Computed values

monoclinic FeNi2P2O8 (P21/c, No. 14) by PBE+U -> largest atomic spin magnetic moment 3.760 μ_B
VO2 (Pmc21) by revTPSS (remark: not the ground state) -> largest atomic spin magnetic moment 0.918 μ_B
Sc2Ni3Ge5 (Ibam) by DFT (PBE) -> largest atomic spin magnetic moment 0.000 μ_B
monoclinic Ca3InMnO6 (C2/c, No. 15) by DFT (r2SCAN) -> largest atomic spin magnetic moment 3.670 μ_B
InSbNi2O6 (R3) by PBE+U -> largest atomic spin magnetic moment 1.777 μ_B; vs measured: ordered moment = 1.89 μB (trigonal corundum-related Ni3TeO6 type, for Ni, 1.7 K, neutron powder diffraction)
rhombohedral NaFeO2 (R-3m, No. 166), [0001] axis strained by +1.6%, remaining dimensions unchanged by DFT (r2SCAN) -> largest atomic spin magnetic moment 3.856 μ_B; vs measured: unstrained NaFeO2 (β, Pna21): ordered moment = 4.2 μB (for Fe, 290 K)
rhombohedral La2FeAlO6 (R-3, No. 148), ε_biax = +1.5% in the (0001) plane by BLYP+U (remark: not the ground state) -> largest atomic spin magnetic moment 4.306 μ_B
rhombohedral CaCr4S8 (R-3m, No. 166), FM state by DFT (r2SCAN) -> largest atomic spin magnetic moment 2.832 μ_B